Computed values

cubic ZnO(110) surface (space group F-43m, no. 216) (t_film = 8.2 Å) was studied in HSE06@PBE, where its theoretical smallest direct gap equals 2.813 eV. Measurements on bulk ZnO (zinc blende, F-43m) find a band gap of 3.27 eV.

Within rVV10, a two-dimensional crystal of monoclinic ordered Sn0.5Ge0.5Bi2S4 (space group C2/m, no. 12) (1L) is found to have a theoretical smallest direct gap of 1.000 eV.

Within LAK, monoclinic ordered Ga1.5Al1.5As1.5Sb0.5Bi (space group Cm, no. 8) (remark: doubtful: the gap is so narrow that the bands may be crossed or inverted) is found to have a theoretical smallest direct gap of 0.102 eV.

Within HSE06@PBE, rhombohedral MgSiO3 (space group R3c, no. 161) is found to have a theoretical smallest direct gap of 7.620 eV. When MgSiO3 (enstatite, Pbca) is measured, the band gap is 8.8 eV (300 K, normal-incidence specular reflectance).

A two-dimensional crystal of rhombohedral Sb2Se2Te (space group R-3m, no. 166) (number of layers: 3) was studied in HSEsol, where its theoretical smallest direct gap equals 0.566 eV.

Within r²SCAN, double perovskite Sr2MgWO6(100) surface (space group I4/m, no. 87) (t_film = 5.5 Å) is found to have a theoretical smallest direct gap of 3.072 eV. As measured, bulk Sr2MgWO6 (I4/m) has an optical gap of 3.6 eV (onset of absorption, approximate).

Within GGA-PBE, hexagonal diamond Si(0001) surface (space group P6_3/mmc, no. 194) (12.7-Å-thick slab passivated with hydrogen) is found to have a theoretical smallest direct gap of 1.275 eV. In experiments on bulk Si (Fd-3m), the smallest direct gap is 3.4 eV (300 K).

rhombohedral GaBAs2 (space group R3m, no. 160) was studied in PBE+D3(BJ), where its theoretical smallest direct gap equals 0.200 eV.

Within HSEsol, scheelite-type NaO4I(001) surface (space group I4_1/a, no. 88) (t_film = 8.5 Å) is found to have a theoretical smallest direct gap of 4.153 eV.

orthorhombic perovskite NaTaO3(001) surface (space group Pnma, no. 62) (t_film = 10.9 Å) was studied in r²SCAN, where its theoretical smallest direct gap equals 3.423 eV. Experiment gives bulk NaTaO3 (perovskite, Pnma) a band gap of 4.0 eV (approximate).

GaSb(110) surface (t_film = 6.6 Å) was studied in GGA-PBE (remark: doubtful: the gap is so narrow that the bands may be crossed or inverted), where its theoretical smallest direct gap equals 0.524 eV. In the lab, bulk GaSb (F-43m) shows a band gap of 0.68 eV (300 K).

The (101) surface of SnSi2 (space group I41/amd) (8.0 Å film, hydrogen-capped) was studied in GGA-PBEsol, where its theoretical smallest direct gap equals 0.794 eV.

Within HSE, chalcostibite CuSbS2 is found to have a theoretical smallest direct gap of 1.713 eV. In experiments on CuSbS2 (Pnma), the smallest direct gap is 1.6 eV (300 K, optical absorption).

Within HSE06@PBE, trigonal ordered Hg0.25Zn0.75S(11-20) surface (space group P3m1, no. 156) (t_film = 7.7 Å) is found to have a theoretical smallest direct gap of 2.918 eV.

Within HSE06@PBE, a two-dimensional crystal of monoclinic In6TeSSe4 (space group Cm, no. 8) (number of layers: 2) is found to have a theoretical smallest direct gap of 1.639 eV.

orthorhombic ordered TiSe0.5S0.5(100) surface (space group Imm2, no. 44) (t_film = 6.6 Å) was studied in GGA-PBEsol (remark: doubtful: the gap is so narrow that the bands may be crossed or inverted), where its theoretical smallest direct gap equals 0.043 eV.

trigonal GaAl2Sb3 (space group P3m1, no. 156) was studied in PBE0@PBE, where its theoretical smallest direct gap equals 1.617 eV.

trigonal ordered Mg0.5Cd0.5Te(11-20) surface (space group P3m1, no. 156) (t_film = 6.9 Å) was studied in HSE06@PBE, where its theoretical smallest direct gap equals 2.863 eV.

The (110) surface of Si2CGe (space group Pmn21) (12.7 Å film) was studied in vdW-DF-C09, where its theoretical smallest direct gap equals 0.218 eV.

Within GGA-PBEsol, B1 PbS(001) surface (t_film = 12.0 Å) is found to have a theoretical smallest direct gap of 1.163 eV. Experiment gives bulk PbS (rocksalt, Fm-3m) a smallest direct gap of 0.41 eV (300 K, direct).

Within GGA-PBE, rhombohedral ordered Cd0.5Zn0.5Se0.5Te0.5(11-20) surface (space group R3m, no. 160) (t_film = 6.6 Å) is found to have a theoretical smallest direct gap of 1.519 eV.

norsethite BaMgC2O6(11-20) surface (space group R-3m, no. 166) (t_film = 10.2 Å) was studied in PBE+D3(BJ), where its theoretical smallest direct gap equals 3.890 eV.

Within HSE, trigonal CaBe2As2(11-20) surface (space group P-3m1, no. 164) (t_film = 11.4 Å) is found to have a theoretical smallest direct gap of 2.184 eV.

α-RbAlF4 (space group P4/mbm) was studied in GGA-PBE, where its theoretical smallest direct gap equals 6.966 eV.

A sheet of Ga2SeS (space group P3m1) (3 layers) was studied in HSE06@PBE, where its theoretical smallest direct gap equals 2.149 eV.

Within PW91, cubic HfPtSi(110) surface (space group F-43m, no. 216) (t_film = 4.3 Å) (remark: doubtful: the gap is so narrow that the bands may be crossed or inverted) is found to have a theoretical smallest direct gap of 0.249 eV.

Within HSEsol, monoclinic ordered Hf0.5Ti0.5O2(010) surface (space group P2_1/m, no. 11) (t_film = 5.5 Å) (remark: doubtful: the cell's symmetry or starting geometry may have kept it from a lower structure) is found to have a theoretical smallest direct gap of 5.275 eV.

Within HSE, orthorhombic Mg5ZnO6(010) surface (space group Cmmm, no. 65) (t_film = 12.7 Å) is found to have a theoretical smallest direct gap of 4.919 eV.

zinc-blende BN(110) surface (t_film = 12.8 Å) was studied in PBE0@PBE, where its theoretical smallest direct gap equals 5.279 eV. When BN (hexagonal layered, P63/mmc) is measured, the smallest direct gap is 6.36 eV (film, 300 K, photocurrent excitation spectroscopy).

rhombohedral NaYS2(11-20) surface (space group R-3m, no. 166) (t_film = 5.9 Å) was studied in HSE06@PBE, where its theoretical smallest direct gap equals 2.886 eV.

Within HSE06@PBE, hexagonal GaP(10-10) surface (t_film = 16.6 Å) is found to have a theoretical smallest direct gap of 2.218 eV. As measured, GaP (P63mc) has a band gap of 2.19 eV (nanostructure, film, 10 K, photoluminescence excitation).

rhombohedral B2CSe (space group R3m, no. 160) was studied in HSE06@PBE, where its theoretical smallest direct gap equals 3.942 eV.